Calculated properties

| Formula | Symmetry | System | Functional | Mean atomic volume [Å^3/atom] | observed |
|---|---|---|---|---|---|
| Cd3Hg3Se5Te | P3m1, #156 | - | SG4 | 29.5 | - |
| Zr-Ag-Au-Al compound Zr3Ag2AuAl3 | P-62m, #189 | - | DFT-r2SCAN | 18.6 | - |
| PNO | Cc, #9 | - | DFT (LDA) | 11.8 | - |
| mercury phosphide (HgP2) | Pna21, #33 | -1.5% uniaxial strain along [001] | DFT-PBEsol | 22.4 | - |
| Ge3Si2C | I-4m2, #119 | at 10 GPa | PET-OMAD-S (machine-learned potential) | 16.4 | - |
| wurtzite aluminum arsenide | - | - | r2SCAN+rVV10 | 22.7 | AlAs (F-43m): volume 22.67 Å³/atom (diffraction) |
| Ba-Mg-Zn compound BaMg2Zn | R3m, #160 | - | DFT-r2SCAN | 31.4 | - |
| GeSi2 | P-3m1, #164 | at 0.5 GPa | vdW-DF3-opt2 | 21.0 | - |
| palladium diselenide (PdSe2) | P21/c, #14 | at 3 GPa | WC | 19.6 | PdSe2 (Pbca) at ambient pressure: volume 21.20 Å³/atom (diffraction) |
| AlGa3P3As | R3m, #160 | - | PET-OMat-S (machine-learned potential) | 21.5 | - |
| Ta-W-Mo compound TaW3Mo4 | Pmmm, #47 | - | DFT-PBEsol | 15.7 | - |
| Cs4Si2As3P | Cm, #8 | - | DFT-HSE06 | 35.7 | - |
| NaLaHfSnO6 | R3, #146 | - | DFT-r2SCAN | 13.1 | - |
| Ta3Cr | P4/mmm | +2% biaxial strain in the (100) plane | DFT-r2SCAN | 16.7 | - |
| Al4TeSe2S | Pm, #6 | - | r2SCAN+D3(BJ) | 26.0 | - |
| Mg-La compound MgLa2 | I4/mmm, #139 | - | DFT-r2SCAN | 33.2 | - |
| Sc2InGaN4 | C2/m | - | DFT-PBEsol | 11.1 | - |
| Sc4PAsBi2 | P2/m, #10 | at 0.5 GPa | DFT-HSE06 | 22.8 | - |
| Ba2ZnSi | Amm2 | - | vdW-DF2 | 36.5 | - |
| cesium rubidium gold chloride (CsRbAuCl) | R3m, #160 | - | SCAN+rVV10 | 40.4 | - |
| BeZn3S3Se | R3m | - | DFT-r2SCAN | 19.1 | - |
| ZrTaP | P-62m | - | DFT-HSE06 | 16.7 | - |
| sodium tantalum nitride (NaTaN2) | R-3m, #166 | at 10 GPa | DFT-PBEsol | 11.1 | - |
| indium gallium aluminum phosphide (In2GaAlP4) | P3m1, #156 | - | DFT-PBEsol | 22.8 | - |